MnNi5 in Cmmm, compare: mixture by LDA → DFT-LDA atomic volume 10.22 Å3/atom, formation energy in the local density approximation -0.009 eV per atom, LDA max. site moment 2.62 μB
hexagonal LiCu2Sn in P6_3/mmc, hexagonal, compare: mixture by LDA → DFT-LDA atomic volume 14.14 Å3/atom, formation energy in the local density approximation -0.219 eV per atom
cubic InAs in F-43m, cubic, compare: elements by LDA → DFT-LDA atomic volume 27.35 Å3/atom, formation energy in the local density approximation -0.205 eV per atom [lab value: volume 27.79 Å³/atom (diffraction), formation enthalpy -58.6 kJ/mol (298 K)]
orthorhombic Fe5Ir3 in Cmmm, orthorhombic, compare: elements by LDA → DFT-LDA atomic volume 11.35 Å3/atom, formation energy in the local density approximation 0.010 eV per atom, LDA max. site moment 0.70 μB